{"formula": "CoCu(112̄0) slab", "sg": "P6̄m2, hexagonal", "case": "6.1 Å film", "xc": "DFT (PBEsol)", "average nearest-neighbor distance [Å]": 2.354, "height difference between the highest and lowest nuclei in the film [Å]": 4.897, "shortest interatomic distance [Å]": 2.271}
{"formula": "MgZn₇S₆Se₂", "sg": "P3m1, trigonal", "xc": "PET-OMat-S (machine-learned potential)", "formation energy from the elements [eV atom⁻¹]": -0.9}
{"formula": "WMoN₂(112̄0) slab", "sg": "P3m1, trigonal", "case": "7.4 Å film", "xc": "SevenNet-l3i5 (machine-learned potential)", "surface energy γ [J/m2]": 1.3}
{"formula": "Zn₃S₂Se(100) slab", "sg": "Imm2, orthorhombic", "case": "5.7 Å film", "xc": "DFT (PBEsol)", "calculated direct gap Eg,dir [eV]": 2.755}
{"formula": "β-Co", "xc": "MEAM (force field)", "V/N [Å³/atom]": 11, "experimental value": "volume = 11.17 Å³/atom (diffraction)"}
{"formula": "AuAg₃(0001) slab", "sg": "P6₃/mmc, hexagonal", "case": "11.8 Å film", "xc": "EAM (force field)", "surface energy γ [J/m2]": 0.9}
{"formula": "ZrTiO₄(100) slab", "sg": "I4̄m2, tetragonal", "case": "7.8 Å film", "xc": "DFT (PBEsol)", "VBM depth below vacuum [eV]": 6.8}
{"formula": "beta-NaS", "sg": "P6₃/mmc, hexagonal", "case": "neutral S on the Na site (site 2 of 2), 32-atom cell, Na-rich", "xc": "PBE+D3(BJ)", "remark": "doubtful: it includes the strain energy of another functional's geometry", "E_f [eV]": 4.8}